With DFT-r2SCAN, we obtain for HfOs2 (P63/mmc) (+1.5% uniaxial strain along [11-20], other dimensions held) a density of states within about 0.4 eV of the Fermi level of 0.848 states/eV per atom, an energy relative to the unstrained cell of 5.192 meV/atom and a uniaxial stress, positive in tension of 6.466 GPa.
In experiments on CrN (Fm-3m), the ordered moment is 2.4 μB (for Cr, in the orthorhombic phase below the Néel point, by neutron diffraction). Calculations on rock-salt CrN (Fm-3m) with DFT-PBE (remark: not the ground state) yield a density of states at the Fermi level of 1.580 states/eV per atom, a mean Fermi velocity of 1.796 10⁵ m/s, a spin polarisation near the Fermi level of 78.87 % and a largest spin moment on one atom of 2.113 μB.
Calculations on CuAgAl2Se4 (I-4) (+1% isotropic strain within the (001) plane) with MACE-MPA-0+D3(BJ) (machine-learned potential) yield a volume of 22.9 Å³ per atom.
Calculations on L10 AuAg (under uniaxial strain of +3% in the [100] direction) with MACE-MPA-0 (machine-learned potential) yield a lowest optical phonon at the zone centre (negative if imaginary) of 89.15 cm⁻¹.
Calculations on GeSi7 (Pmm2) with DFT (LDA) yield a volume of 19.8 Å³ per atom.
Calculations on ordered Zr0.5Ti0.5Si (Pmn2_1) with DFT-PBE yield a volume of 16.4 Å³ per atom.
With PBE+D3(BJ), we obtain for Al3P2As (P3m1) (under uniaxial strain of +1% in the [0001] direction) a volume of 21.2 Å³ per atom.
Calculations on a 2D sheet of ordered Hg0.5Zn0.5Cl2 (in-plane uniaxial ε = +0.75%, ⊥ shortest lattice translation) with DFT-PBE yield a calculated band gap of 2.50 eV.
Calculations on PbTiO2Se (P4/mmm) with SevenNet-l3i5 (machine-learned potential) yield a lowest optical phonon at the zone centre (negative if imaginary) of -383.8 cm⁻¹.
With DFT-PBEsol, we obtain for Mn3Al (I4/mmm) (+2% biaxial strain in the (001) plane) a lattice constant a of 3.827 Å, a density of 6.623 g/cm³, a mean distance to the nearest neighbour of 2.521 Å, a shortest distance from Al to its first shell of neighbours of 2.521 Å, a longest distance from Al to its first shell of neighbours of 2.706 Å and a strain normal to the (001) plane of -3.416 %.
With DFT-r2SCAN, we obtain for Sc2InN3 (P-3m1) (under uniaxial strain of -2% in the [0001] direction) a volume of 11.6 Å³ per atom.
Calculations on rutile NbO2 with DFT-PBEsol yield a density of states within about 0.2 eV of the Fermi level of 0.509 states/eV per atom.
With DFT-PBEsol, we obtain for a 2D sheet of SnYSbTe4 (at the lattice parameters of SnBiSbTe4) a mean electron mass of 0.22 electron masses.
With DFT (LDA), we obtain for YGa2AlN4 (Pm) (remark: doubtful: it includes the strain energy of another functional's geometry) an energy of formation of -1.18 eV per atom.
With DFT-PBE, we obtain for GeBiInTe4 (I-4m2) (at a pressure of 2 GPa) (remark: doubtful) a density of states within about 0.2 eV of the Fermi level of 0.275 states/eV per atom.
With optB88-vdW, we obtain for a sheet of TiSSe a density of states within about 0.2 eV of the Fermi level of 0.218 states/eV per atom.